Computed values

GGA-PBEsol gives AlAuCuLi (No. 216) a ρ of 8.979 g cm⁻³, a nearest-neighbor distance averaged over all atoms of 2.605 Å, a lattice constant a of 6.017 Å and a mean distance between the copper site and the 8 closest atoms of 2.605 Å. GGA-PBE predicts that tetragonal O₃SrZr (No. 140) has a ρ of 5.335 g cm⁻³, a nearest-neighbor distance averaged over all atoms of 2.206 Å, a lattice constant a of 5.804 Å, a unit-cell parameter c of 8.383 Å and a shortest Zr nearest-neighbor distance of 2.096 Å. In experiments on O3SrZr (I4/mcm), the density is 5.3 g/cm³ (tetragonal perovskite, 1173 K, theoretical density) and a = 5.85, c = 8.295 Å (tetragonal, high-temperature form, above 900 C). GGA-PBEsol gives rock-salt LaN (No. 225) (+2% biaxial strain parallel to (001)) a ρ of 6.838 g cm⁻³, a nearest-neighbor distance averaged over all atoms of 2.589 Å, a d_min(La–first shell) of 2.589 Å, a longest La bond length in the first coordination shell of 2.678 Å and a relative change in the (001) interplanar spacing of -1.407 %. Measurements on unstrained LaN (Fm-3m) find a density of 6.73 g/cm³. rVV10 gives GeS₂Sc₂Te₂ (No. 160) a ρ of 4.350 g cm⁻³, a nearest-neighbor distance averaged over all atoms of 2.696 Å, a lattice constant a of 3.953 Å, a unit-cell parameter c of 40.78 Å and a mean distance between the scandium site and the 6 closest atoms of 2.859 Å. GGA-PBE predicts that Ag₂F₆Sn (No. 162) has a ρ of 5.061 g cm⁻³, a nearest-neighbor distance averaged over all atoms of 2.119 Å, a lattice constant a of 5.749 Å, a unit-cell parameter c of 5.139 Å and a mean distance between the silver site and the 6 closest atoms of 2.504 Å. GGA-PBEsol gives chalcopyrite AgGaS2 (I-42d) a ρ of 4.796 g cm⁻³, a nearest-neighbor distance averaged over all atoms of 2.340 Å, a lattice constant a of 5.650 Å, a unit-cell parameter c of 10.49 Å and a mean distance between the sulfur site and the 4 closest atoms of 2.394 Å. Experiment gives AgGaS2 (I-42d) a density of 4.7 g/cm³ and a = 5.755, c = 10.28 Å (chalcopyrite, 298 K). PBE+D3(BJ) gives As₂I₂PtTa (No. 6) a ρ of 8.661 g cm⁻³, a nearest-neighbor distance averaged over all atoms of 2.631 Å, a lattice constant a of 6.165 Å, a cell parameter along the b axis of 3.654 Å, a unit-cell parameter c of 6.635 Å and a cell angle beta (conventional cell) of 90.11 °. GGA-PBEsol gives Ba₃BiN (No. 221) a ρ of 6.290 g cm⁻³, a nearest-neighbor distance averaged over all atoms of 2.985 Å, a lattice constant a of 5.514 Å and a mean distance between the bismuth site and the 12 closest atoms of 3.899 Å. GGA-PBEsol gives Ga₂LiPt (No. 225) a ρ of 9.966 g cm⁻³, a nearest-neighbor distance averaged over all atoms of 2.644 Å, a lattice constant a of 6.105 Å and a mean distance between the platinum site and the 8 closest atoms of 2.644 Å. In experiments on Ga2LiPt (Fm-3m), a = 6.055 Å (diffraction). GGA-PBE predicts that AlLaO₃ (No. 140) has a ρ of 6.381 g cm⁻³, a nearest-neighbor distance averaged over all atoms of 2.042 Å, a lattice constant a of 5.387 Å, a unit-cell parameter c of 7.672 Å and a mean distance between the lanthanum site and the 8 closest atoms of 2.613 Å. In experiments on AlLaO3 (pseudocubic perovskite, R-3c), the density is 6.51 g/cm³ (single crystal, 298 K). GGA-PBEsol predicts that MoPtTi₂ (No. 225) has a ρ of 10.73 g cm⁻³, a nearest-neighbor distance averaged over all atoms of 2.689 Å, a lattice constant a of 6.210 Å and a mean distance between the platinum site and the 8 closest atoms of 2.689 Å. GGA-PBEsol predicts that AlGaO₃ (No. 140) has a ρ of 5.121 g cm⁻³, a nearest-neighbor distance averaged over all atoms of 1.883 Å, a lattice constant a of 5.259 Å, a unit-cell parameter c of 6.786 Å and a mean distance between the gallium site and the 8 closest atoms of 2.355 Å. GGA-PBEsol gives MnAl3 (Pm-3m) a ρ of 4.063 g cm⁻³, a nearest-neighbor distance averaged over all atoms of 2.698 Å, a lattice constant a of 3.815 Å and a mean distance between the aluminum site and the 12 closest atoms of 2.698 Å. As measured, MnAl3 (phase not stated) has a density of 3.896 g/cm³ (X-ray). GGA-PBE predicts that L12 TaIr3 (Pm-3m) has a ρ of 20.88 g cm⁻³, a nearest-neighbor distance averaged over all atoms of 2.772 Å, a lattice constant a of 3.920 Å and a mean distance between the tantalum site and the 12 closest atoms of 2.772 Å. When TaIr3 (Pm-3m) is measured, the density is 20.6 g/cm³ (approximate) and a = 3.889 Å (diffraction). GGA-PBEsol gives LiS₂Sc (No. 187) a ρ of 2.357 g cm⁻³, a nearest-neighbor distance averaged over all atoms of 2.498 Å, a lattice constant a of 4.346 Å, a unit-cell parameter c of 4.996 Å and a mean distance between the scandium site and the 4 closest atoms of 2.504 Å. r²SCAN gives Ga₂LiPd (No. 123) (P4/mmm-type order, 33% pairs of dissimilar atoms) a ρ of 7.312 g cm⁻³ and a nearest-neighbor distance averaged over all atoms of 2.658 Å. GGA-PBEsol gives Ru2MnPt3Ni2 (Cmmm) a ρ of 15.19 g cm⁻³, a nearest-neighbor distance averaged over all atoms of 2.613 Å, a lattice constant a of 7.539 Å, a cell parameter along the b axis of 7.618 Å, a unit-cell parameter c of 3.655 Å and a mean distance between the ruthenium site and the 12 closest atoms of 2.648 Å. GGA-PBEsol gives Sr2CaWO6 (Pmmn) a ρ of 5.763 g cm⁻³, a nearest-neighbor distance averaged over all atoms of 2.073 Å, a lattice constant a of 5.735 Å, a cell parameter along the b axis of 8.229 Å, a unit-cell parameter c of 6.046 Å and a shortest W nearest-neighbor distance of 1.882 Å. GGA-PBEsol predicts that Zn2SnSiO6 (R3) has a ρ of 6.090 g cm⁻³, a nearest-neighbor distance averaged over all atoms of 1.876 Å, a lattice constant a of 5.078 Å, a unit-cell parameter c of 13.69 Å and a mean distance between the tin site and the 6 closest atoms of 2.068 Å. GGA-PBE predicts that CuInLa₂ (No. 123) has a ρ of 6.835 g cm⁻³, a nearest-neighbor distance averaged over all atoms of 3.247 Å, a lattice constant a of 3.744 Å, a unit-cell parameter c of 7.906 Å and a mean distance between the indium site and the 14 closest atoms of 3.594 Å. GGA-PBE gives ordered In₀.₅Al₁.₅O₃ (No. 8) a ρ of 4.544 g cm⁻³, a nearest-neighbor distance averaged over all atoms of 1.853 Å, a lattice constant a of 12.12 Å, a cell parameter along the b axis of 3.023 Å, a unit-cell parameter c of 6.029 Å and a cell angle beta (conventional cell) of 105.1 °. GGA-PBEsol gives ordered Mg₀.₅Zn₀.₅SiO₃ (No. 146) a ρ of 4.493 g cm⁻³, a nearest-neighbor distance averaged over all atoms of 1.818 Å, a lattice constant a of 4.755 Å, a unit-cell parameter c of 13.70 Å and a mean distance between the silicon site and the 6 closest atoms of 1.801 Å. GGA-PBE gives HfLu (No. 187) a ρ of 11.69 g cm⁻³, a nearest-neighbor distance averaged over all atoms of 3.246 Å, a lattice constant a of 3.328 Å, a unit-cell parameter c of 5.233 Å and a mean distance between the lutetium site and the 12 closest atoms of 3.287 Å. GGA-PBEsol predicts that B20 MnSi has a ρ of 6.175 g cm⁻³, a nearest-neighbor distance averaged over all atoms of 2.259 Å, a lattice constant a of 4.470 Å and a mean distance between the manganese site and the 13 closest atoms of 2.557 Å. Experimentally, it has a density of 5.88 g/cm³ and a = 4.56 Å (cubic). GGA-PBEsol gives ordered W₀.₅Mo₀.₅ (No. 74) (initialized in the C2/m phase) a ρ of 14.98 g cm⁻³, a nearest-neighbor distance averaged over all atoms of 2.718 Å, a lattice constant a of 3.138 Å, a cell parameter along the b axis of 4.448 Å, a unit-cell parameter c of 8.887 Å and a shortest W nearest-neighbor distance of 2.718 Å. GGA-PBEsol gives HfZr3O8 (Cmmm) a ρ of 6.346 g cm⁻³, a nearest-neighbor distance averaged over all atoms of 2.089 Å, a lattice constant a of 6.849 Å, a cell parameter along the b axis of 6.855 Å, a unit-cell parameter c of 6.467 Å and a mean distance between the zirconium site and the 6 closest atoms of 2.098 Å. GGA-PBE gives Si₂Ti (No. 225) a ρ of 3.286 g cm⁻³, a nearest-neighbor distance averaged over all atoms of 2.575 Å, a lattice constant a of 5.947 Å and a mean distance between the titanium site and the 8 closest atoms of 2.575 Å. In experiments on Si2Ti (Fddd), the density is 4.08 g/cm³ (X-ray density, X-ray diffraction). r²SCAN gives AlCWZr (No. 164) (P3m1-type order, 17% pairs of dissimilar atoms) a ρ of 8.685 g cm⁻³, a nearest-neighbor distance averaged over all atoms of 2.340 Å, a lattice constant a of 3.154 Å and a unit-cell parameter c of 27.88 Å. DFT-LDA predicts that ordered Sc₀.₂₅Al₀.₇₅N (No. 215) has a ρ of 3.384 g cm⁻³, a nearest-neighbor distance averaged over all atoms of 1.921 Å, a lattice constant a of 4.469 Å and a mean distance between the scandium site and the 4 closest atoms of 2.034 Å. r²SCAN gives AlO₄Ta (No. 65) a ρ of 7.284 g cm⁻³, a nearest-neighbor distance averaged over all atoms of 1.939 Å, a lattice constant a of 6.384 Å, a cell parameter along the b axis of 6.493 Å, a unit-cell parameter c of 2.991 Å and a mean distance between the aluminum site and the 6 closest atoms of 1.932 Å. As measured, AlO4Ta (alumotantite, Pbcn) has a density of 7.47 g/cm³. GGA-PBEsol predicts that ordered CdS₀.₄Se₀.₄Te₀.₂ (No. 160) has a ρ of 5.419 g cm⁻³, a nearest-neighbor distance averaged over all atoms of 2.596 Å, a lattice constant a of 4.289 Å, a unit-cell parameter c of 52.61 Å and a mean distance between the cadmium site and the 4 closest atoms of 2.632 Å. GGA-PBEsol predicts that ordered Mg₀.₄Cd₀.₄Hg₀.₂Se (No. 160) has a ρ of 5.235 g cm⁻³, a nearest-neighbor distance averaged over all atoms of 2.605 Å, a lattice constant a of 4.280 Å, a unit-cell parameter c of 52.12 Å and a mean distance between the selenium site and the 4 closest atoms of 2.617 Å.